LAK run on HfLi2Br2I4 (C2/m, no. 12) finished: theoretical Eg = 2.69 eV
r2SCAN run on Y3Ca (Pmm2, no. 25) finished: theoretical Eg = 0.00 eV
PBEsol run on Au4HfSc (P4/mmm, no. 123) finished: theoretical Eg = 0.00 eV
mTASK run on zinc silicon nitride (P3m1, no. 156), 6 GPa finished: theoretical Eg = 2.02 eV
MS2 run on PtHfZr (P4/nmm, no. 129) finished: theoretical Eg = 0.00 eV
HSE06 run on WHfB2 (Amm2, no. 38) finished: theoretical Eg = 0.00 eV
SCAN run on CdCu2Sr (R-3m, no. 166) finished: theoretical Eg = 0.00 eV
DSH run on arsenic trioxide (Fdd2, no. 43) finished: theoretical Eg = 6.25 eV; vs observed: As2O3 (phase not stated): band gap = 4.0 eV
r2SCAN run on LaYPt2B2N2 (P4mm) finished: theoretical Eg = 0.00 eV
HSE06 run on Sr2ScO3H (I4mm) finished: theoretical Eg = 5.53 eV
GW (G0W0@PBEsol) run on CsCl-type ruthenium monosilicide (Pm-3m, no. 221), shear strain of +3.38% between the [110] and [001] directions finished: theoretical Eg = 0.00 eV; vs observed: unstrained RuSi (P213): band gap = 0.26 eV (electrical transport)
TASK run on Ta2AlC (Cm) finished: theoretical Eg = 0.00 eV; vs observed: Ta2AlC (211 MAX phase, P63/mmc): band gap = 0 eV (a metal, no gap)